DFT results

1. Mn1 S2 (space group #227), no spin: PBE volume 16.1 Å³ per atom; vs measured: Mn1 S2 (Pa-3): volume 18.76 Å³/atom (diffraction)
2. La2FeAlO6 (space group R-3), -3% uniaxial strain along [0001]: SevenNet-0 (machine-learned potential) volume 11.6 Å³ per atom
3. As2 Br2 Sc1 V1 (space group #6): PET-OMAD-S+D3(BJ) (machine-learned potential) volume 20.9 Å³ per atom
4. BaAl2SnO6 (space group R32): rigid-ion Morse (force field) volume 11.1 Å³ per atom
5. La2Cl3I3 (space group Amm2), +1.5% uniaxial strain along [100]: PBE+D3(BJ) volume 31.7 Å³ per atom
6. Al12 Mo1 Ta1 Ti2 (space group #123): EAM (force field) (remark: doubtful: it relaxed to a cell whose proportions differ from the given one's by over 8%) volume 16.9 Å³ per atom
7. Ni1 Pd2 Zn1 (space group #25): SevenNet-0 (machine-learned potential) volume 14.0 Å³ per atom
8. ZnS (space group P63mc), -1% biaxial strain in the (0001) plane: PET-OMat-S (machine-learned potential) volume 19.9 Å³ per atom; vs measured: unstrained ZnS (16-layer polytype, P63mc): volume 19.78 Å³/atom (diffraction)
9. Co3 Ru1 Si4 (space group #146): MACE-MPA-0 (machine-learned potential) volume 11.4 Å³ per atom
10. Al2 Bi1 Lu1 O6 (space group #225): PBE volume 10.5 Å³ per atom
11. Ag1 Cl1 Ni1 P1 (space group #160): PBEsol volume 16.3 Å³ per atom
12. ordered InSe0.5S0.5 (space group #156), at 1.5 GPa: PET-OMAD-S+D3(BJ) (machine-learned potential) volume 24.9 Å³ per atom
13. ordered Mg0.5Zn0.5Se (space group #123): WC volume 19.3 Å³ per atom
14. zincblende ZnSe (space group #216): PBE volume 23.8 Å³ per atom; vs measured: volume 22.76 Å³/atom (diffraction)
15. ordered W0.5Mo0.5GeSi (space group #65): PBE volume 14.5 Å³ per atom
16. Ge2 Se2 Sn1 Te1 (space group #156), +1.5% uniaxial strain along [11-20]: CHGNet 0.3.0 (machine-learned potential) volume 26.5 Å³ per atom